First-principles data

Formula & Space group & System & experiment & Theory & Remark & Result \\
\hline
Cr3Sn & Pm-3n & - & - & HSE06 & - & DOS within ~0.2 eV of E_F 0.586 states/eV per atom; modulus of rigidity (Hill average) 95.08 GPa; VRH Young's modulus 250.8 GPa; elastic tensor component C11 369.7 GPa; elastic tensor component C12 160.9 GPa; elastic tensor component C44 89.34 GPa \\
LaSb & P4/mmm & on the lattice of PuSb & - & optB86b-vdW & - & DOS within ~0.2 eV of E_F 0.799 states/eV per atom; mean Fermi velocity ⟨v_F⟩ 3.577 10⁵ m/s \\
GaCoF6 & R-3 & - & - & r2SCAN & doubtful: the run may have ended in a false, metastable or unconverged electronic or spin state & DOS within ~0.2 eV of E_F 0.653 states/eV per atom; spin polarization ratio near the Fermi energy -100 % \\
Sr2IrO4 & P2/m & - & Sr2IrO4 (tetragonal layered perovskite, I41/acd): ordered moment = 0.208 μB (single crystal, for Ir, 4 K, single-crystal neutron diffraction) & vdW-DF-cx & - & DOS within ~0.2 eV of E_F 0.532 states/eV per atom; spin polarization ratio near the Fermi energy -64.98 %; max. atomic spin moment m_s 0.457 μB \\
TaRu2 & P6422 & at 6 GPa & - & TPSS & - & DOS within ~0.2 eV of E_F 1.181 states/eV per atom \\
Cu3Au-type TiIr3 & - & at 2 GPa & - & r2SCAN & - & DOS within ~0.2 eV of E_F 0.650 states/eV per atom; mean Fermi velocity ⟨v_F⟩ 4.924 10⁵ m/s; modulus of rigidity (Hill average) 189.4 GPa; VRH Young's modulus 476.8 GPa; elastic tensor component C11 491.4 GPa; elastic tensor component C12 247.8 GPa \\
MnFeZrGe2 & I-4m2 & +2% biaxial strain in the (110) plane & - & r2SCAN & - & DOS within ~0.2 eV of E_F 0.471 states/eV per atom; spin polarization ratio near the Fermi energy 18.26 %; max. atomic spin moment m_s 3.117 μB \\
Ti2PtCuAl2 & P-6m2 & -1.6% uniaxial strain along [1-100] & - & PBEsol & - & DOS within ~0.2 eV of E_F 0.848 states/eV per atom; total energy per atom referenced to zero strain 2.606 meV atom⁻¹; uniaxial normal stress (compression negative) -3.480 GPa \\
Cu5Zn4In & P4/mmm & -1.6% uniaxial strain along [110] & - & LDA & - & DOS within ~0.2 eV of E_F 0.221 states/eV per atom \\
WMo5N3 & P3m1 & - & - & LDA & - & DOS within ~0.2 eV of E_F 0.558 states/eV per atom \\
Au3Si & Pm-3m & - & - & r2SCAN & - & DOS within ~0.2 eV of E_F 0.340 states/eV per atom; mean Fermi velocity ⟨v_F⟩ 8.807 10⁵ m/s; elastic tensor component C11 145.2 GPa; elastic tensor component C12 125.3 GPa; elastic tensor component C44 -0.91 GPa \\
quaternary Heusler MnFeCoGa & - & +0.75% biaxial strain in the (001) plane & - & PBEsol & - & DOS within ~0.2 eV of E_F 1.007 states/eV per atom; mean Fermi velocity ⟨v_F⟩ 1.042 10⁵ m/s; spin polarization ratio near the Fermi energy 90.68 %; max. atomic spin moment m_s 2.432 μB; total energy per atom referenced to zero strain 0.164 meV atom⁻¹; average in-plane stress (tensile positive) 0.779 GPa \\
Fe7Ni & Pmmm & -1% biaxial strain in the (100) plane & - & PBEsol & - & DOS within ~0.2 eV of E_F 1.215 states/eV per atom; spin polarization ratio near the Fermi energy -8.83 %; max. atomic spin moment m_s 2.528 μB; total energy per atom referenced to zero strain 1.432 meV atom⁻¹; average in-plane stress (tensile positive) -1.722 GPa \\
Hf5Ga2C3 & R-3m & - & - & mBEEF & - & DOS within ~0.2 eV of E_F 0.253 states/eV per atom \\
Pt3AuCd4 & P4/mmm & on the lattice of Pt3AuZn4 & - & r2SCAN & - & DOS within ~0.2 eV of E_F 0.211 states/eV per atom \\
ZrTaSnTe6 & Cm & - & - & optB86b-vdW & - & DOS within ~0.2 eV of E_F 0.305 states/eV per atom \\
HfWS2Te2 & P3m1 & - & - & MS-PBEl & - & DOS within ~0.2 eV of E_F 0.242 states/eV per atom \\
V3WCN2 & Imm2 & - & - & r2SCAN & - & DOS within ~0.2 eV of E_F 0.554 states/eV per atom \\
Cd7Al & Fm-3m & - & - & r2SCAN+SOC & doubtful & DOS within ~0.2 eV of E_F 0.321 states/eV per atom \\
HfTa4N4 & I4/m & on the lattice of HfZr4N4 & - & PBEsol & - & DOS within ~0.2 eV of E_F 0.372 states/eV per atom \\
TiWMn4 & F-43m & - & - & LDA & - & DOS within ~0.2 eV of E_F 1.622 states/eV per atom \\
BaCd3O4 & Cmmm & on the lattice of BaSr3O4 & - & vdW-DF2 & - & DOS within ~0.2 eV of E_F 0.352 states/eV per atom \\
Pd & Fm-3m & +1.5% biaxial strain in the (111) plane & - & PBEsol & - & DOS within ~0.2 eV of E_F 2.216 states/eV per atom; mean Fermi velocity ⟨v_F⟩ 2.961 10⁵ m/s; total energy per atom referenced to zero strain 5.333 meV atom⁻¹; average in-plane stress (tensile positive) 3.966 GPa \\
B8 AlAs & - & +2% biaxial strain in the (0001) plane & - & AM05 & - & DOS within ~0.2 eV of E_F 0.177 states/eV per atom; mean Fermi velocity ⟨v_F⟩ 7.372 10⁵ m/s; total energy per atom referenced to zero strain 5.807 meV atom⁻¹; average in-plane stress (tensile positive) 2.944 GPa \\